Simulation summary

compound	space group	system	functional	volume [Å³/atom]	observed
CuRu	P4/mmm	-	DFT-r2SCAN	12.8	-
In4AlP4As	Imm2	-	DFT (LDA)	24.3	-
Cr4AlCuS8	F-43m	ε_biax = -0.75% in the (001) plane	CHGNet 0.3.0 (machine-learned potential)	17.5	-
Ga6SbAs5	P3m1	ε_biax = +4.5% in the (11-20) plane	DFT-PBEsol	25.6	-
Ga2In3BN6	P3m1	-	DFT-PBE	13.0	-
NbTa2Hf3C6	C2/m	ε_biax = +2% in the (001) plane	PET-MAD-S 1.6 (machine-learned potential)	12.0	-
ZnHgS2	Cm	uniaxial strain ε = -3% along [010]	MACE-MPA-0+D3(BJ) (machine-learned potential)	22.3	-
bct Sn	I4/mmm	-	DFT-PBEsol	26.2	volume 29.51 Å³/atom (diffraction)
TiMoIr3Co3	P-4m2	-1% biaxial strain in the (001) plane	DFT-PBE	13.0	-
Mg4S3Te	Pm	uniaxial strain ε = +2.25% along [010]	PET-MAD-S 1.6 (machine-learned potential)	25.2	-
MoZrLi2O6	R3	-	PET-OMAD-S (machine-learned potential)	10.6	-
cubic HfO2	Fm-3m	-	DFT (LDA)	10.3	volume 11.15 Å³/atom (diffraction)
Co6MoTi	P-6m2	ε_biax = +2.4% in the (0001) plane	MACE-MPA-0 (machine-learned potential)	12.0	-
GaAlNAs	Pmm2	-	DFT-PBE	16.6	-
GaInO3	R-3	ε_biax = -0.5% in the (0001) plane	CHGNet 0.3.0 (machine-learned potential)	11.5	unstrained GaInO3 (P63/mmc): volume 11.42 Å³/atom (diffraction)
NbN	P63mc	-	PET-MAD-S 1.6 (machine-learned potential)	13.1	NbN (Fm-3m): volume 10.57 Å³/atom (diffraction)
TiHfO4	I-4m2	ε_biax = +1.6% in the (001) plane	DFT (LDA)	12.4	-
Co4CaO8	R-3m	uniaxial strain ε = +1% along [0001]	DFT-PBEsol	11.3	-
Sn3SiC2	P3m1	at a pressure of 4 GPa	DFT (LDA)	17.0	-
Mo3W2Ta2	C2/m	-	DFT-r2SCAN	16.3	-
Bi2NdLa	R-3m	ε_biax = +1.5% in the (0001) plane	PET-OMat-S (machine-learned potential)	36.2	-
NbTaO5	Cm	-	DFT-r2SCAN	13.9	-
hexagonal GeSb2Te4	-	-	PET-MAD-S 1.6 (machine-learned potential)	29.9	-
Sn2LaNbO6	P4/mmm	-	MACE-MPA-0 (machine-learned potential)	16.4	-
YRe2SiC	Cmcm	-	DFT-PBE	15.7	-
VTaSi4	C222	-	PET-OMat-S (machine-learned potential)	13.8	-
Li6CS	P-6m2	-	PET-OMat-S (machine-learned potential)	12.3	-
ScAlN2	R-3m	-	CHGNet 0.3.0+D3(BJ) (machine-learned potential)	9.6	-
RuCuBaAs2	I-4m2	uniaxial strain ε = +3% along [001]	DFT-PBE	21.8	-
Ni2LaP2	I4/mmm	-	DFT-PBEsol	14.9	volume 15.47 Å³/atom (diffraction)
Si2CGe	Pm	-1.5% biaxial strain in the (001) plane	DFT-PBE	14.9	-
MgZnO2	P-6m2	-0.5% biaxial strain in the (10-10) plane	DFT (LDA)	10.7	-